DFT results

KMoCl4 (space group P-1)
functional: r2SCAN+rVV10
volume: 24.3 Å³ per atom

LiZr2OsCu2 (space group P-3m1)
functional: r2SCAN meta-GGA
volume: 16.1 Å³ per atom

ScNiSi2 (space group Cmcm)
functional: GGA-PBE
volume: 14.3 Å³ per atom

YCoNi (space group Imma)
functional: r2SCAN meta-GGA
volume: 15.3 Å³ per atom

GdBe13 (space group Fm-3c)
functional: r2SCAN+rVV10
volume: 9.5 Å³ per atom

LiMnAsO4 (space group Cmcm)
functional: r2SCAN+U
volume: 11.3 Å³ per atom

MnSb2S4 (space group P21/m)
functional: r2SCAN+rVV10
volume: 22.9 Å³ per atom
measured: MnSb2S4 (Pnma): volume = 22.45 Å³/atom (diffraction)

Ni9ZnAs2 (space group I4/mmm)
functional: r2SCAN meta-GGA
volume: 11.2 Å³ per atom